DFT results

zinc(II) sulfide (P3m1), biaxially strained by -0.8% in the (11-20) plane by PBEsol -> computed band-gap energy 2.1 eV; vs experimental value: unstrained ZnS (zincblende, F-43m): band gap = 3.85 eV (19 K, measured value quoted from literature)
AuSTeY (R-3m) by HSE06 -> computed band-gap energy 0.6 eV
Ta2Mn3Al (P4/mmm), -3.6% biaxial strain in the (110) plane by HSE06 -> computed band-gap energy 0.0 eV
SSe3Zr2 (Pm) by HSE06 -> computed band-gap energy 1.1 eV
BO2SeY (Cmc2_1), -1.2% strain applied along the [010] axis by B1WC -> computed band-gap energy 3.3 eV; vs experimental value: unstrained BO2SeY (Cmc21): band gap = 3.45 eV (optical)
C4H21NO6 (P2_1/m) by TASK -> computed band-gap energy 7.2 eV
Ag2PtTi (P2_1/m) by HSE06 -> computed band-gap energy 0.0 eV
ClCoF (P2_1/m), parallel magnetic moments by TASK -> computed band-gap energy 0.5 eV
Au3In2Pd3 (Pmmm), -1.5% strain applied along the [001] axis by LDA -> computed band-gap energy 0.0 eV
MgPd4Ag4 (I4/mmm), +3% biaxial strain in the (110) plane by mTASK -> computed band-gap energy 0.0 eV
HgMg6S2Te8Zn3 (Cm), biaxially strained by -2% in the (100) plane by r²SCAN -> computed band-gap energy 0.8 eV
CoNi4Pt (Pmmm) by LDA -> computed band-gap energy 0.0 eV
AlGeHf (Cmcm), biaxially strained by -0.75% in the (001) plane by SOGGA -> computed band-gap energy 0.0 eV
Mg6SSe2Te3 (Pm) by LDA -> computed band-gap energy 1.7 eV
Co4N12OP6 (I-43m) by HSE06 (remark: not the ground state) -> computed band-gap energy 3.9 eV
Cd3Mg3S4Se2 (C2/m) by HSE06 -> computed band-gap energy 1.8 eV
Mo3Se8W (R3m) by HSE06+D3 -> computed band-gap energy 1.5 eV
Al2InP5Sb2 (C222_1) by HSE06 -> computed band-gap energy 0.0 eV
carbon dioxide (Cc) by HSE06 -> computed band-gap energy 9.4 eV
GaNi6Zr (P4/mmm) by r2SCAN+rVV10 -> computed band-gap energy 0.0 eV
Ba4CuO5 (I4/m), on the lattice of Ca4CuO5 by HSE06 -> computed band-gap energy 2.7 eV
Al2As2Ga2InP3 (Cm) by r²SCAN -> computed band-gap energy 1.8 eV
manganese diiodide (C2/m) by MS1 -> computed band-gap energy 2.2 eV; vs experimental value: MnI2 (P-3m1): band gap = 4.4 eV (film, 1 layer, scanning tunnelling microscopy and spectroscopy)
AuInSb (I4mm) by LDA -> computed band-gap energy 0.0 eV